Calculated properties

| crystal | symmetry | experiment | functional | enthalpy of formation [eV per atom] |
|---|---|---|---|---|
| Ni2Pd | P-3m1, No. 164 | - | PBE | 0.07 |
| hafnium orthosilicate | Cmmm, No. 65 | HfSiO4 (I41/amd): formation enthalpy -2050 kJ/mol (powder, 298 K, drop solution calorimetry) | PBE | -2.92 |